Crystal; Space group; Case; experimental value; Functional; Remark; Result
Pt4NiAu; P4/mmm; -; -; LDA; -; "DOS within ~0.2 eV of EF 1.423 states/eV per atom; spin polarisation near the Fermi level -3.08 %; maximum site-projected spin moment 0.260 μB"
KCaSb; P4/nmm; -; -; rVV10; -; "harmonic mean of the directional hole effective masses 2.330 m0; VRH shear modulus G 9.35 GPa; Young's modulus (Voigt–Reuss–Hill average) 24.26 GPa; C11 38.96 GPa; C12 4.92 GPa"
TaPtNi2; I4/mmm; -; -; HSE06; -; V/N 13.2 A^3/atom
Ti2RhPtGa2; P-6m2; +2.4% biaxial strain in the (0001) plane, other dimensions held; -; PBEsol; -; softest optical mode frequency at q = 0 (negative if unstable) 49.31 cm-1
CaIr2BP; I4mm; -; -; HSE06; without LO-TO splitting; top zone-centre optical mode 467 cm-1
Pd2AgCu3; P4/mmm; -; -; PET-OMAD-S (machine-learned potential); -; bulk modulus 155 GPa
PdNiGe; P4/nmm; -; -; SevenNet-l3i5 (machine-learned potential); without LO-TO splitting; top zone-centre optical mode 283 cm-1
Ta4Zr3TiSi4; C2/m; -; -; PBEsol; -; V/N 16.7 A^3/atom
BaZnOTe; P63mc; -; -; LDA; doubtful: it includes the strain energy of another functional's geometry; formation energy per atom -1.73 eV atom⁻¹
AlVO4; F-43m; +2% biaxial strain in the (001) plane, other dimensions held; -; DD-RSH-CAM; -; computed electronic band gap 8.02 eV
Ta4Nb2Mo3W3; I4/mmm; -; -; MS0; -; V/N 16.4 A^3/atom
Ag5Pd; R32; on the lattice of Ag5In; -; HSE03; -; computed electronic band gap 0.00 eV
ordered In0.875Al0.125As; F-43m; -; -; PBEsol; without LO-TO splitting; top zone-centre optical mode 313 cm-1
Li3YSc2S3Te3; P31m; -; -; r2SCAN; -; "ρ 3.781 g/cm^3; mean nearest-neighbour distance 2.535 Å; a-axis lattice constant 7.062 Å; unit cell dimension c 6.901 Å; average distance between Y and its 3 nearest neighbours 2.728 Å; average distance between Sc and its 3 nearest neighbours 2.592 Å"
VTaCN; P31m; -; -; LDA; doubtful: it includes the strain energy of another functional's geometry; formation energy per atom -0.77 eV atom⁻¹
ZnAlBO4; I-4; at 4 GPa; -; PET-MAD-S 1.6 (machine-learned potential); -; V/N 9.8 A^3/atom
Sc2AgGa3; Pmm2; -; -; PET-OMat-S (machine-learned potential); -; formation energy per atom -0.51 eV atom⁻¹
MgTe; F-43m; -; band gap = 3.5 eV (quoted in the Experimental column of Table 1); GW (G₀W₀@HSE06); -; computed minimum direct band gap 4.096 eV
MgCN2; R-3m; -1% uniaxial strain along [11-20]; -; r2SCAN; -; "softest optical mode frequency at q = 0 (negative if unstable) 261.1 cm-1; isotropic average of the lattice thermal conductivity tensor at 300 K 28.18 W/(m·K); lattice thermal conductivity κ⊥ (normal to c) at 300 K 26.65 W/(m·K); κl,avg (300 K, no isotope scattering) 29.26 W/(m·K)"
CaScCu2Pb2; P-3m1; +1.5% biaxial strain in the (0001) plane, other dimensions held; -; LDA; doubtful; strain energy Es 5.282 meV per atom
NiAuSn; I4/mmm; -; -; HSE06; -; V/N 17.2 A^3/atom
Ba10LaEu; I4/mmm; -; -; r2SCAN; -; formation energy per atom 0.05 eV atom⁻¹
Ga2MoWO8F2; P-4m2; +1.6% uniaxial strain along [100], other dimensions held; -; HSE06; -; "computed minimum direct band gap 4.867 eV; strain energy Es 2.360 meV per atom; σ (uniaxial, tension positive) 3.551 GPa"
Rh2CuSi; Immm; -; -; HSE06; -; computed electronic band gap 0.00 eV